Computed values

We ran GW (G0W0 from PBEsol) on MgZnO2 (space group R-3m) and found that its computed minimum direct band gap is 4.963 eV. In experiments on MgZnO2 (alloy, P63mc), the band gap is 4.5 eV (film).
We ran DFT (PBEsol) on Ca3ZnO4 (space group P4/mmm) and found that its computed minimum direct band gap is 2.673 eV.
When trigonal Zr<sub>2</sub>GeSiO<sub>8</sub> (space group P3, trigonal) (-1.5% uniaxial deformation along [11-20]) is calculated with HSE06@PBE, the computed minimum direct band gap is 6.289 eV.
We ran HSEsol on rhombohedral Y<sub>3</sub>In<sub>2</sub>N<sub>5</sub> (space group R-3m, rhombohedral) and found that its computed minimum direct band gap is 2.700 eV.
When orthorhombic W<sub>2</sub>MoO<sub>9</sub> (space group Cmmm, orthorhombic) ((100)-plane biaxial strain: -3%) is calculated with HSE06@PBE, the computed minimum direct band gap is 2.544 eV.
When cubic GaAl<sub>3</sub>N<sub>4</sub> (space group P-43m, cubic) ((001)-plane biaxial strain: -1%) is calculated with DFT (PBEsol), the computed minimum direct band gap is 3.260 eV. As measured, Al0.75Ga0.25N (alloy, wurtzite, P63mc) has a band gap of 5.25 eV (film, 300 K, deep-UV photoluminescence).
We ran GW (G0W0 from PBEsol) on I-AuBr (space group I41/amd) (+3.6% shear strain between [001] and [100]) and found that its computed minimum direct band gap is 2.347 eV.
We ran DFT (PBE) on Ta2O5 (space group Pmmn) (+2.25% biaxial strain in the (001) plane) and found that its computed minimum direct band gap is 2.540 eV. As measured, unstrained Ta2O5 (Amm2) has a band gap of 4.0 eV (powder, diffuse reflectance).
When monoclinic CuGaSSe (space group Cc, monoclinic) ((100)-plane biaxial strain: -1.2%) is calculated with B3LYP, the computed minimum direct band gap is 1.847 eV. Experimentally, unstrained CuGaSSe (I-42d) has an optical gap of 1.92 eV (absorption).
We ran SCAN on tetragonal SnZnO<sub>2</sub> (space group P4mm, tetragonal) and found that its computed minimum direct band gap is 2.031 eV.
When trigonal Ga<sub>2</sub>AlP<sub>3</sub> (space group P3m1, trigonal) is calculated with GW (G0W0 from PBE), the computed minimum direct band gap is 2.606 eV.
We ran B3LYP on monoclinic InAl<sub>2</sub>N<sub>3</sub> (space group Cm, monoclinic) and found that its computed minimum direct band gap is 3.238 eV.